{"compound": "tetragonal Cu2HgSnS4", "space_group": "I-42m", "system": "zinc-for-mercury substitution (Zn_Hg), on 1 of 4 sublattice sites", "method": "DFT (r2SCAN)", "length of lattice vector a [Å]": 5.541, "c-axis lattice parameter [Å]": 10.92, "⟨dNN⟩ (dopant site, 4-fold coordination) [Å]": 2.380, "ΔV_atom/V_atom [%]": -1.819}
{"compound": "Ga7P3Sb4", "space_group": "Cm", "system": "B substituting for Ga (site 1 of 7), 1 in 21", "method": "DFT (r2SCAN)", "length of lattice vector a [Å]": 7.109, "unit-cell edge length b [Å]": 4.105, "c-axis lattice parameter [Å]": 23.61, "⟨dNN⟩ (dopant site, 4-fold coordination) [Å]": 2.311, "ΔV_atom/V_atom [%]": -2.267}
{"compound": "LiSrBO3", "space_group": "P21/c", "system": "K substituting for Sr, 1 in 4", "method": "DFT (r2SCAN)", "length of lattice vector a [Å]": 6.489, "unit-cell edge length b [Å]": 6.782, "c-axis lattice parameter [Å]": 7.645, "⟨dNN⟩ (dopant site, 7-fold coordination) [Å]": 2.741, "ΔV_atom/V_atom [%]": 1.845}
{"compound": "As2Se3", "space_group": "C2/m", "lab value": "a = 13.37, b = 3.73, c = 9.31 Å (powder, diffraction, on the paper's own axes)", "method": "r2SCAN+D3(BJ)", "length of lattice vector a [Å]": 13.67, "unit-cell edge length b [Å]": 3.727, "c-axis lattice parameter [Å]": 9.494}
{"compound": "monoclinic Ga7As6Sb", "space_group": "Cm", "system": "silicon-for-arsenic substitution (Si_As) (site 1 of 3), on 1 of 12 sublattice sites", "method": "DFT (r2SCAN)", "length of lattice vector a [Å]": 7.025, "unit-cell edge length b [Å]": 28.41, "c-axis lattice parameter [Å]": 4.043, "⟨dNN⟩ (dopant site, 4-fold coordination) [Å]": 2.398, "ΔV_atom/V_atom [%]": -0.283}
{"compound": "TiNbCSn", "space_group": "P-3m1", "method": "DFT (r2SCAN)", "length of lattice vector a [Å]": 3.210, "c-axis lattice parameter [Å]": 13.80}
{"compound": "trigonal Ge9Si2C", "space_group": "P3m1", "system": "tin-for-silicon substitution (Sn_Si) (site 2 of 2), on 1 of 6 sublattice sites", "method": "DFT (r2SCAN)", "length of lattice vector a [Å]": 3.879, "c-axis lattice parameter [Å]": 19.24, "⟨dNN⟩ (dopant site, 4-fold coordination) [Å]": 2.570, "ΔV_atom/V_atom [%]": 1.847}
{"compound": "Fe3PtNi3", "space_group": "I4mm", "method": "DFT-PBEsol", "length of lattice vector a [Å]": 2.558, "c-axis lattice parameter [Å]": 24.75}